DFT results

TaBaO₂N [P4/mmm] was studied in HSE, where its calculated least direct gap equals 1.55 eV, its calculated band gap with spin-orbit coupling equals 1.44 eV and its calculated least direct gap with spin-orbit coupling equals 1.44 eV. Measurements on TaBaO2N (cubic perovskite, Pm-3m) find an optical gap of 1.86 eV (powder, 298 K, UV-vis diffuse reflectance).

Within HSE, GdLuP₂O₈ [I4̄m2] is found to have a calculated least direct gap of 7.87 eV.

Within HSE, Fe₂TlKCl₈ [C2/m] is found to have a calculated least direct gap of 3.37 eV and a calculated band gap with spin-orbit coupling of 3.29 eV.

Within r2SCAN+rVV10, C₆H₈Mn₃O₁₀P₂ [P2₁/c] is found to have a calculated least direct gap of 2.83 eV.

Within r²SCAN, BaBF₅ [Amm2] is found to have a calculated least direct gap of 8.06 eV.

Within HSE, V₂KBr₆ [C2/m] is found to have a calculated least direct gap of 1.13 eV.

Within HSE, TiBr₃ [P1̄] is found to have a calculated least direct gap of 2.39 eV.

PdFeTeO₆ [P4₂nm] was studied in r2SCAN+U, where its calculated least direct gap equals 0.24 eV and its calculated band gap with spin-orbit coupling equals 0.18 eV.

RuHfTe [F4̄3m] was studied in HSE, where its calculated least direct gap equals 0.75 eV, its calculated band gap with spin-orbit coupling equals 0.74 eV and its calculated least direct gap with spin-orbit coupling equals 0.74 eV.

Within GW (G₀W₀@r2SCAN), reidite (ZrSiO4) [I41/a] is found to have a calculated least direct gap of 6.81 eV, a quasiparticle weight at valence top of 0.79, a quasiparticle weight at conduction bottom of 0.81, a calculated band gap with spin-orbit coupling of 6.69 eV and a calculated least direct gap with spin-orbit coupling of 6.80 eV. When ZrSiO4 (I41/amd) is measured, the band gap is 7.1 eV (estimate from synchrotron-excited luminescence spectra).

CdAcPO [P4/nmm] was studied in HSE, where its calculated least direct gap equals 2.00 eV, its calculated band gap with spin-orbit coupling equals 1.92 eV and its calculated least direct gap with spin-orbit coupling equals 1.92 eV.

Within HSE, C₁₁H₆ClMnO₄S [P1̄] is found to have a calculated least direct gap of 3.74 eV and a calculated band gap with spin-orbit coupling of 3.73 eV.